Calculated properties

AlTaWO7 (C2), no spin | r²SCAN+rVV10 | calculated least direct gap 2.07 eV
orthorhombic ZnY2SrO5 (Pnma) | r2SCAN meta-GGA | calculated least direct gap 3.62 eV
monoclinic RbB2F7 (C2) | HSE06 hybrid DFT | calculated least direct gap 10.14 eV
tetragonal CdCaO2 (P4/mmm) | HSE06 hybrid DFT | calculated least direct gap 2.79 eV | calculated band gap with spin-orbit coupling 1.79 eV; vs lab value: Cd0.5Ca0.5O (alloy, Fm-3m): optical gap = 2.83 eV
NiAs-type nickel sulphide | HSE06 hybrid DFT | calculated least direct gap 2.56 eV
La2TbTiO6 (Cmc21) | r²SCAN+U (remark: 4f levels left out) | calculated least direct gap 1.01 eV
Ba3MgMn6Cu2As6Te2 (Imm2) | HSE06 hybrid DFT | calculated least direct gap 0.53 eV | calculated band gap with spin-orbit coupling 0.53 eV
CaY2Ag2O5 (R-3m) | r2SCAN meta-GGA | calculated least direct gap 0.48 eV
cubic tungsten dinitride (Fd-3m), spin polarization neglected | r2SCAN meta-GGA | calculated least direct gap 0.96 eV
rhombohedral scandium oxide bromide (R-3m) | HSE06 hybrid DFT | calculated least direct gap 4.89 eV
orthorhombic RuAu2O5 (Imma) | r²SCAN+rVV10 | calculated least direct gap 0.30 eV
orthorhombic GeWO5 (Pmc21) | r2SCAN meta-GGA | calculated least direct gap 3.20 eV
CuAlTe2 (I-42d) | HSE06 hybrid DFT | calculated least direct gap 2.20 eV; vs lab value: band gap = 2.06 eV
rhombohedral SnMg2GeO6 (R3), spin polarization neglected | r²SCAN+U+rVV10 | calculated least direct gap 4.17 eV
Ra6Bi2O11 (P1) | HSE06 hybrid DFT | calculated least direct gap 3.00 eV
CsAlTe2 (C2/c) | HSE06 hybrid DFT | calculated least direct gap 3.09 eV
cubic RhSc3O6 (Ia-3) | HSE06 hybrid DFT | calculated least direct gap 3.13 eV | calculated band gap with spin-orbit coupling 3.07 eV
LaAgSb2O5 (P21) | r²SCAN+rVV10 | calculated least direct gap 0.58 eV
chalcopyrite magnesium germanium diarsenide | HSE06 hybrid DFT | calculated least direct gap 1.57 eV
triclinic SbI2Cl (P-1) | HSE06 hybrid DFT | calculated least direct gap 2.84 eV
rhombohedral LaBaLiTeO6 (R3) | HSE06 hybrid DFT | calculated least direct gap 5.46 eV | calculated band gap with spin-orbit coupling 5.32 eV
orthorhombic aluminium orthophosphate (Pna21) | HSE06 hybrid DFT | calculated least direct gap 7.53 eV
monoclinic Y2MoO7 (P21) | r²SCAN+rVV10 | calculated least direct gap 2.91 eV
AlOI (Pca21) | HSE06 hybrid DFT | calculated least direct gap 2.80 eV